First-principles data

We ran r²SCAN on Au<sub>2</sub>ZnSiS<sub>4</sub> in Pmn2<sub>1</sub> (biaxially strained by -1.2% in the (001) plane) and found that its calculated direct gap E<sub>g</sub>,dir is 2.000 eV.

When BiAsTe<sub>3</sub> in Cm is calculated with HSE06+D3(BJ), the calculated direct gap E<sub>g</sub>,dir is 0.516 eV and the harmonic average of the effective mass of holes over crystal directions is 0.165 m₀.

We ran TPSSh on Na<sub>3</sub>HF<sub>2</sub> in P-3m1 and found that its calculated direct gap E<sub>g</sub>,dir is 6.431 eV.

We ran HISS on MgCdSi2P4 in I-4 (-2.4% biaxial strain in the (001) plane) and found that its calculated direct gap E<sub>g</sub>,dir is 2.657 eV, its strain energy E<sub>s</sub> is 8.657 meV atom⁻¹ and its average in-plane normal stress (+ tensile, − compressive) is -2.856 GPa.

When ScGaY<sub>2</sub>N<sub>4</sub> in Cmmm is calculated with AM05, the calculated direct gap E<sub>g</sub>,dir is 0.538 eV.

When GeTiO<sub>4</sub> in Cc (biaxially strained by -2% in the (100) plane) is calculated with r2SCAN+D3(BJ)-ATM+SOC, the calculated direct gap E<sub>g</sub>,dir is 4.854 eV.

We ran HSEsol on 2H-MoTe<sub>2</sub> in P6<sub>3</sub>/mmc (sheared by +3% between the [1-100] and [0001] axes) and found that its calculated direct gap E<sub>g</sub>,dir is 1.405 eV. In the lab, MoTe2 (P63/mmc) shows a smallest direct gap of 1.06 eV (roughly, as the A exciton's energy, at an unstated temperature, by spectroscopic ellipsometry, on exfoliated multilayer flakes).

We ran LDA on IrSbTe in Pca21 and found that its calculated direct gap E<sub>g</sub>,dir is 0.846 eV.

When CdZn<sub>3</sub>Se<sub>4</sub> in Pm is calculated with r2SCAN+D3(BJ)-ATM, the calculated direct gap E<sub>g</sub>,dir is 1.541 eV. Experiment gives CdZn3Se4 (alloy, F-43m) a band gap of 2.46 eV (film, 15 K, photoluminescence).

We ran HSE on CaCl2-type GeO<sub>2</sub> in Pnnm (pressure: 4.5 GPa) and found that its calculated direct gap E<sub>g</sub>,dir is 4.055 eV. Experiment gives GeO2 (rutile, P42/mnm) at ambient pressure a band gap of 4.68 eV.

We ran GW (G0W0@HSE06) on BN in Fmm2 and found that its calculated direct gap E<sub>g</sub>,dir is 6.925 eV. Experiment gives BN (hexagonal (h-BN), P63/mmc) a smallest direct gap of 6.4 eV (film, 300 K, photocurrent spectroscopy).

We ran B3LYP+SOC on HgZn<sub>3</sub>Se<sub>4</sub> in P-43m and found that its calculated direct gap E<sub>g</sub>,dir is 1.459 eV.

We ran HSE on In<sub>5</sub>AlAs<sub>6</sub> in P3m1 (ε = -2.25% along [1-100], all other strain components zero) and found that its calculated direct gap E<sub>g</sub>,dir is 0.710 eV, its strain energy E<sub>s</sub> is 4.666 meV atom⁻¹ and its uniaxial stress σ (positive in tension) is -2.441 GPa.

When chalcopyrite ZnSnP<sub>2</sub> in I-42d is calculated with LDA, the calculated direct gap E<sub>g</sub>,dir is 0.680 eV. When it is measured, the band gap is 1.6 eV (chalcopyrite).

When InClBr<sub>2</sub> in P1 is calculated with DD-RSH-CAM+SOC, the calculated direct gap E<sub>g</sub>,dir is 5.282 eV.

We ran r2SCAN0 on ScNbO<sub>4</sub> in I4<sub>1</sub>/amd and found that its calculated direct gap E<sub>g</sub>,dir is 6.275 eV. As measured, ScNbO4 (P2/c) has an optical gap of 4.8 eV (from a fit with excitons, not a Tauc plot, at room temperature, by diffuse reflectance, on a powder).